DFT results

crystal & symmetry & case & lab value & theory & theoretical VBM–CBM gap [eV] \\
\hline
indium selenide chloride & P3m1 & - & - & optB88-vdW & 1.39 \\
wurtzite ZnSe & P63mc & started as wurtzite & band gap = 2.83 eV (wurtzite, 300 K) & MS2 & 1.71 \\
Hg$_2$Se$_7$Zn$_5$ & I$\bar{4}$m2 & - & - & HSE06 hybrid DFT & 1.13 \\
CaCl$_6$Li$_2$Mg & R3 & - & - & HSE06 hybrid DFT & 7.06 \\
carbon ditelluride & Pbcn & at 1.5 GPa & - & GLLB-SC & 0.60 \\
ordered Sn$_{0.5}$Ge$_{0.5}$Se$_{0.25}$Te$_{0.75}$ & Pm & -0.8% uniaxial strain along [010] & - & r²SCAN0 & 1.49 \\
Pb3Sb2O8 & C2/m & +3% biaxial strain in the (001) plane & - & GLLB-SC & 3.48 \\
Ni$_6$Rh$_3$TaV$_2$ & C2/m & +4.5% biaxial strain in the (100) plane & - & HSE06 hybrid DFT & 0.00 \\
C$_2$CoMn & Amm2 & at 6 GPa & - & HISS & 0.00 \\
MoSSe & Cm & - & MoSSe (P3m1): band gap = 1.96 eV (film, 1 layer, 13 K, scanning tunnelling spectroscopy) & HSE06+D3(BJ) & 1.41 \\
PuNTe & P4/nmm & - & - & HSEsol & 0.00 \\
scheelite-type gadolinium arsenate & - & on the lattice of GdTaO4 & - & HSE12 & 6.18 \\
Al$_5$AuMoTa & Pmm2 & +0.5% biaxial strain in the (100) plane & - & DFT (PBEsol) & 0.00 \\
zinc oxide & R3m & - & ZnO (hexagonal, P63mc): band gap = 3.35 eV & LAK & 1.43 \\
AuF$_6$Rb & R$\bar{3}$ & - & - & r²SCAN0 & 5.62 \\
AlB$_4$N$_5$ & I$\bar{4}$ & +3% uniaxial strain along [001] & - & HSE06 hybrid DFT & 5.06 \\